First-principles data

| compound | space group | system | functional | remark | result | experiment |
|---|---|---|---|---|---|---|
| SrNbP2O8 | C2/m | - | DFT-r2SCAN | - | N(E) within ~0.4 eV of EF 0.369 states/eV per atom | - |
| NaTi2BiO6 | R3 | - | DFT-HSE06 | - | calculated band gap 4.16 eV | Bi0.5Na0.5TiO3 (rhombohedral perovskite, R3c): band gap = 3.07 eV (powder, UV-vis absorption) |
| MgZn3Ge4As8 | P1 | - | DFT-r2SCAN | - | orientationally averaged effective hole mass (harmonic average) 0.138 m₀ | - |
| ZrNi2Si2 | I4/mmm | +2.4% biaxial strain in the (001) plane | DFT-r2SCAN | - | calculated band gap 0.00 eV | - |
| Zn-Pd-Ga-Al compound Zn4Pd2GaAl | P-6m2 | - | DFT-HSE06 | - | calculated band gap 0.00 eV | - |
| In3SbTe2 | P-3m1 | - | DFT-r2SCAN | - | basal-plane ρe-ph at 300 K 17.85 micro-ohm cm; phonon-limited resistivity along the c axis at 300 K 17.10 micro-ohm cm; EPC constant λ 0.413; mean free path of electrons at 300 K 10.94 nm | - |
| MgSn2S2Se | I4/mmm | on the lattice of MgPb2S2Se | DFT-HSE06 | - | calculated band gap 1.06 eV | - |
| Ta-Ni-Co-Cu compound TaNiCo2Cu2 | Imm2 | - | PBEsol+SOC | - | N(E) within ~0.4 eV of EF 0.954 states/eV per atom; highest spin moment of any atom 0.813 μ_B; maximum on-site orbital magnetic moment (absolute value) 0.061 μ_B | - |
| GaAlSSe2 | Cc | -4.5% biaxial strain in the (001) plane | DFT-HSE06 | - | unit cell dimension a 6.326 angstrom; lattice parameter b 11.16 angstrom; c 6.718 angstrom; density 4.213 g/cm3; avg. NN distance rNN 2.268 angstrom; shortest Al–X distance (X in the first shell) 2.174 angstrom | - |
| SrCaPt2Zn | Imm2 | - | MS-PBEl | - | mean atomic volume 22.5 Å³/atom | - |
| Rb2SeCl4Br2 | I4/mmm | - | PBEsol+D3(BJ)-ATM | - | orientationally averaged effective hole mass (harmonic average) 1.304 m₀; polycrystalline shear modulus in the Voigt-Reuss-Hill approximation 10.17 GPa; polycrystalline Young's modulus (Hill) 25.85 GPa; stiffness matrix element C11 32.59 GPa; stiffness matrix element C12 8.19 GPa; stiffness matrix element C13 15.15 GPa | - |
| Zn6S5Te | Cm | +2% uniaxial strain along [010] | DD-RSH-CAM | - | calculated direct gap Eg,dir 2.382 eV | - |
| cesium rubidium gallium fluoride Cs2RbGaF6 | R-3 | - | DFT-PBEsol | without LO-TO splitting | highest phonon wavenumber at q = 0 (without LO–TO splitting) 513 cm-1 | - |
| AuCN | P6mm | - | r2SCAN+D3(BJ) | without LO-TO splitting | highest phonon wavenumber at q = 0 (without LO–TO splitting) 2308 cm-1 | highest zone-centre phonon = 2236 cm⁻¹ (powder, infrared spectroscopy) |
| magnesium chromium oxide MgCr2O5 | Cmcm | - | TM | - | net magnetic moment μ 0.50 μB/atom | - |
| TeSeO6 | R-3 | - | DFT-r2SCAN | - | static dielectric constant ε0 17.0 | - |
| titanium niobium silicide TiNb2Si2 | P4/mbm | - | SCAN | - | N(E) within ~0.2 eV of EF 0.258 states/eV per atom | - |
| CaGaAlSe2S2 | P21 | -0.8% biaxial strain in the (010) plane | r2SCAN+D3(BJ)-ATM | - | strain energy 1.149 meV/atom; half-trace of the in-plane stress tensor (compression negative) -0.965 GPa | - |
| NbWAl | Imma | - | OFR2 | - | N(E) within ~0.2 eV of EF 0.641 states/eV per atom | - |
| Mn-Fe-Al compound MnFeAl2 | Fm-3m | - | DFT-HSE06 | - | N(E) within ~0.2 eV of EF 0.268 states/eV per atom; spin polarization near the Fermi level -47.78 %; highest spin moment of any atom 3.911 μ_B | - |
| Mo-Ir compound MoIr3 | Pm-3m | - | DFT-r2SCAN | - | unit cell dimension a 3.870 angstrom; density 19.27 g/cm3; avg. NN distance rNN 2.737 angstrom; average bond length from Mo to its 12 closest atoms 2.737 angstrom | - |
| Sr4Zn | I4/m | - | DFT-HSE06 | without LO-TO splitting | highest phonon wavenumber at q = 0 (without LO–TO splitting) 108 cm-1 | - |
| tantalum titanium niobium silicide TaTiNb4Si4 | P4/m | - | HSE03 | - | N(E) within ~0.2 eV of EF 0.435 states/eV per atom | - |
| 3R-MoS2 | R3m | - | rVV10 | - | minimum optical phonon frequency ω_min at the Γ point (imaginary modes negative) 269.8 cm-1 | - |